Computed values

When Sr2MgMn2P2O2 [I4/mmm] (double counting: following, kelvin: 600) is calculated with PBEsol+DMFT at 600 K, the minimum of the magnetic-ion character at the VBM and at the CBM (DMFT, 0 if gapless or if the gap is set by a wide band) is 36 %.

We ran DFT-PBEsol on BeIn2I6 [P1] and found that its total magnetic moment per atom is 0.00 μ_B/atom.

When Fe2(NH3)2O3 [P-1] is calculated with r2SCAN+rVV10, the E_f is -0.81 eV/atom.

We ran r2SCAN+U+rVV10 on Ni(OH)3·H2O [C2] (remark: the magnetic order is undecided) and found that its total magnetic moment per atom is 0.10 μ_B/atom.

We ran r2SCAN+U+rVV10 on LaAcNi2O5 [P4/mmm] and found that its E_f is -2.57 eV/atom.

We ran DFT (r2SCAN) on Zr3Ru [I-42m] and found that its average volume per atom is 20.6 Å³/atom.

We ran r2SCAN+D4 on HP2O2F3 [P1] and found that its total magnetic moment per atom is 0.00 μ_B/atom.

When ThV2O7 [P63/mmc] is calculated with DFT (r2SCAN), the calculated bandgap is 3.42 eV.

When K2Cu3ScO6 [R-3m] (double counting: following, kelvin: 600) is calculated with PBEsol+DMFT at 600 K, the minimum of the magnetic-ion character at the VBM and at the CBM (DMFT, 0 if gapless or if the gap is set by a wide band) is 0.0 %.

We ran DFT (r2SCAN) on HoAu2 [I4/mmm] and found that its E_f is -0.95 eV/atom.

When Au2ICl [I41md] is calculated with hybrid DFT (HSE06), the calculated direct band gap is 2.68 eV.

We ran r2SCAN+rVV10 on Li2Rh3 [Pnma] (remark: the magnetic order is undecided) and found that its maximum magnetic moment on an individual atom is 0.82 μB, its Js is 0.31 T, its modulus of the electron spin polarization P(EF) is 22 % and its ferromagnetic stabilization energy relative to the lowest competing magnetic order is 3 meV per magnetic atom.

When Pt6S5Br2 [I-4m2] is calculated with DD-r2SCANH with spin-orbit coupling, the calculated bandgap is 1.49 eV.

When MgPdPtAg [F-43m] is calculated with DFT (r2SCAN), the volumetric mass density is 11.34 g/cm³, the energy above the convex hull of competing phases is 75 meV atom⁻¹, the atomisation energy per atom is 4.02 eV/atom and the total DOS at the Fermi energy is 0.20 per eV per atom.

When LiMn4AsS3 [P3m1] is calculated with DFT (r2SCAN), the volumetric mass density is 3.62 g/cm³ and the atomisation energy per atom is 3.85 eV/atom.

We ran DFT-PBE on GdCdCrS4 [Imma] and found that its volumetric mass density is 4.68 g/cm³, its energy above the convex hull of competing phases is 80 meV atom⁻¹ and its atomisation energy per atom is 4.09 eV/atom.

When Rb2CrTiCl6 [C2/m] is calculated with r2SCAN+U+rVV10, the volumetric mass density is 3.08 g/cm³.

We ran DFT (r2SCAN) on Co2Ni7H3 [P-31m] and found that its E_f is 0.03 eV/atom.

We ran r2SCAN+U on Cs2RbVCl6 [Fm-3m] and found that its E_f is -2.00 eV/atom.

We ran DFT-PBE on K2HgF6 [Fm-3m] and found that its E_f is -1.79 eV/atom.

We ran DFT (r2SCAN) on elpasolite Rb2NaYF6 [Fm-3m] and found that its r2SCAN high-frequency relative permittivity is 2.06.

We ran r2SCAN+rVV10 on EuO [Fm-3m] and found that its E_f is -3.12 eV/atom. In experiments on EuO (Fm-3m), the formation enthalpy is -592 kJ/mol, or -3.068 eV/atom (298 K).

We ran DFT-PBE on BaHf(BO3)2 [R-3] and found that its average volume per atom is 13.4 Å³/atom. When BaHf(BO3)2 (R3c) is measured, the volume is 13.00 Å³/atom (295 K, diffraction).

We ran r2SCANh on ZnHfTeO6 [R3] and found that its E_f is -2.08 eV/atom.

We ran r2SCAN+rVV10 on RaAl2Te4 [P4/nbm] and found that its total magnetic moment per atom is 0.00 μ_B/atom.

We ran DFT-PBE on VOF [P21/c] and found that its volumetric mass density is 4.32 g/cm³, its energy above the convex hull of competing phases is 150 meV atom⁻¹, its atomisation energy per atom is 5.61 eV/atom and its total DOS at the Fermi energy is 0.72 per eV per atom. Experimentally, VOF (rutile, P42/mnm) has a density of 4.41 g/cm³ (X-ray density, X-ray cell).

We ran DFT (r2SCAN) on Cs3Au3As2 [Cmce] and found that its average volume per atom is 35.4 Å³/atom.

When NaVCl3 [Pnma] is calculated with r2SCAN+U, the average volume per atom is 21.2 Å³/atom.

We ran r2SCAN+rVV10 on RbIn(CO3)2 [R-3m] and found that its total magnetic moment per atom is 0.00 μ_B/atom.

We ran hybrid DFT (HSE06) on orthorhombic Bi2MoO6 and found that its calculated direct band gap is 3.14 eV and its calculated band gap with SOC is 3.10 eV. In the lab, Bi2MoO6 (Pca21) shows a band gap of 2.7 eV (direct, approximate).

We ran DFT (r2SCAN) on SrCaCl3 [Cmmm] and found that its average volume per atom is 31.2 Å³/atom.

We ran hybrid DFT (HSE06) on RbYTe2 [R-3m] and found that its total magnetic moment per atom is 0.00 μ_B/atom.